KTaO3 (Pm-3m) by optB88-vdW (remark: the highest polar mode's) → Γ-point TO mode frequency 526 cm-1
fluorite-type AuIn2 by rVV10 → unit-cell parameter a 6.768 Å; vs measured: a = 6.519 Å (CaF2 type)
BeAl2O4 (Pnma) by DFT (PBE) → shear modulus (isotropic average) 146 GPa, E (polycrystalline average) 356 GPa, ν_iso 0.222, stiffness matrix element C11 399 GPa, stiffness matrix element C12 116 GPa, stiffness matrix element C13 98.1 GPa; vs measured: shear modulus 158.58 GPa (olivine, 298 K, Hill average from single-crystal constants, ultrasonic pulse), Young's modulus 446 GPa, Poisson's ratio 0.3
vacancy-ordered double perovskite Cs2TeBr6 by r2SCAN0 → unit-cell parameter a 11.034 Å; vs measured: a = 10.888 Å (diffraction)
Re2C (#194) by vdW-DF-cx → ΔE_f -0.12 eV/atom
LiZnN (#216) by BLYP → unit-cell parameter a 4.983 Å; vs measured: a = 4.877 Å (C1_b, ordered)
zincblende AlSb by revPBE → bulk elastic modulus 47 GPa; vs measured: bulk modulus 58.2 GPa (zincblende)
AlB2-type ZrB2 by rVV10 → stiffness matrix element C33 415 GPa, stiffness matrix element C44 245 GPa, stiffness matrix element C66 246 GPa; vs measured: C33 436 GPa (single crystal, 300 K, rectangular parallelepiped resonance), C44 248 GPa (hexagonal), C66 255.4 GPa (single crystal, 300 K, rectangular parallelepiped resonance)